Calculated properties

We ran rev-vdW-DF2 on SrCd2Br6 (R-3, #148) and found that its net magnetic moment μ is 0.00 Bohr magnetons per atom.
When HgAs2O3 (P6/mmm, #191) is calculated with HSE06, the calculated minimum vertical gap between the valence and conduction bands is 1.64 eV.
When silicon grown at 1200 °C with boron and tin doping concentrations of 10^18.7 and 10^19.5 cm⁻³ is calculated with VASP (PBEsol), the log₁₀ of the free-hole density n_h in cm⁻³ is 18.70, the compensating charge density (log10 of the value in cm⁻³) is 13.04, the log₁₀ of the solubility C_sol in cm⁻³ is 20.23 and the dopant supersaturation is -0.299 eV.
When a (100) slab of KNO2 (Imm2, #44) is calculated with r²SCAN+rVV10, the γ_surf is 0.24 J m-2.
When a (101) slab of Th2SbN2 (I4/mmm, #139) is calculated with r²SCAN+rVV10, the vacuum work function is 4.06 eV.
We ran VASP (PBE) on F on Si(111) at +0.45% strain (remark: counted from the hydrogen-terminated face) and found that its surface stress change Δτ is -0.384 N/m.
When MoS2, doped with 10^19.5 cm⁻³ Nb, grown at 1000 °C with anion share 0.3 and 10^−3.5 bar of hydrogen, annealed at 425 °C is calculated with VASP (PBEsol) (remark: hydrogen from H2 or its compound with the anion, whichever gives it the lower chemical potential; in holes, at the solubility limit), the common logarithm of the doping limit per cubic centimetre is 20.58.
When ArTl2ThN2 (R-3m, #166) is calculated with r²SCAN+rVV10, the ΔH_f is -0.60 eV atom⁻¹.
When GaN containing antimony as an impurity is calculated with VASP (PBE+U), the E_t − E_v is 0.8243 eV, the capture barrier for holes is 0.306 eV, the log10 of the capture coefficient for holes is -9.67 cm³/s and the optical emission energy E_em is 2.20 eV.
When Rb2Na3AlO4 (C2, #5) is calculated with r2SCAN, the crystal density is 3.44 g/cm^3, the ΔE vs. competing phases is 6 meV atom⁻¹ and the cohesive energy is 3.90 eV atom⁻¹.
We ran r2SCAN on a (100) slab of LaRhSb (F-43m, #216) and found that its γ_surf is 0.69 J m-2.
When OsSb2 (Pnnm) is measured, the volume is 21.26 Å³/atom (diffraction). When marcasite-type OsSb2 is calculated with r²SCAN+rVV10, the V/N is 21.4 Å³/atom.
When the (100) surface of Th2S3 (Pnma) is calculated with PBE, the γ_surf is 0.86 J m-2.
We ran r²SCAN+rVV10 on Zn3Te2I2 (I-42d, #122) and found that its V/N is 31.6 Å³/atom.
When Rh7Si6Te8 (P2_1/c, #14) is calculated with r2SCAN, the crystal density is 7.71 g/cm^3, the ΔE vs. competing phases is 22 meV atom⁻¹, the cohesive energy is 4.55 eV atom⁻¹ and the density of states at the Fermi level is 0.26 per eV per atom.
When the (111) facet of Cu (400 °C, 10000 Pa) is calculated with our DFT code (PBE) (remark: counted from water less hydrogen), the ΔE(O*) is 0.96 eV.
When the (01-11) surface of AgAlSeS (P3m1) is calculated with r²SCAN+rVV10 (remark: perhaps lowered by a distortion), the γ_surf is 0.51 J m-2.
When CaLaH5 (P4/mmm, #123) is calculated with r2SCAN, the net magnetic moment μ is 0.00 Bohr magnetons per atom.
We ran VASP (RPBE) on Pt-covered Ru(0001) strained by −2% at a temperature of 250 °C and a pressure of 10000 Pa and found that its lowest ΔE for place exchange with the second layer is 0.44 eV, its O + H reaction barrier is 0.95 eV, its OH + H activation energy (E_a) is 0.55 eV and its cleaning time (log10 of the value in seconds) is -2.39.
When GeO (Pca2_1, #29) is calculated with HSE06, the calculated minimum vertical gap between the valence and conduction bands is 2.99 eV.
When a fourfold-coordinated vacancy adjacent to one Ti dopant in polar HfO2 at Δμ(O) = −3 eV is calculated with VASP (PBEsol, Makov-Payne), the E_rel (first electron) is 1.01 eV and the vertical excitation energy of the first trapped electron to the conduction band edge is 2.88 eV.
As measured, ZrN (Fm-3m) has a volume of 11.99 Å³/atom (diffraction). We ran r2SCAN on rock-salt ZrN (Fm-3m) and found that its V/N is 12.1 Å³/atom.
When SiGe grown at 900 °C with 10% Ge and Al doping of 10^19.9 cm⁻³ is calculated with HSE (25% exact exchange in Si, 33% in Ge), the acceptor transition level relative to the VBM is 0.0379 eV.
When CoNiGa2Ge (P3m1, #156) is calculated with r2SCAN, the net magnetic moment μ is 0.00 Bohr magnetons per atom.